Calculated properties

1. Ca2LiN3 (No. 194): DFT (PBE) volume 13.8 A^3/atom
2. Co2La2I (No. 194): DFT (PBE) volume 25.6 A^3/atom
3. K2NaInAs2 (Ibam): HSE06 hybrid DFT volume 29.6 A^3/atom [measured: volume = 29.26 Å³/atom (diffraction)]
4. TlBi3O4I2 (Amm2): r2SCAN+rVV10 volume 22.6 A^3/atom
5. Lu2TeO6 (P321): r2SCAN meta-GGA volume 13.1 A^3/atom
6. CsTl4Br3Cl2 (R-3m): r2SCAN meta-GGA volume 37.5 A^3/atom
7. ThCu2BaTe4 (No. 12): HSEsol volume 33.0 A^3/atom
8. NaTlS2 (P63/mmc): r2SCAN meta-GGA volume 22.7 A^3/atom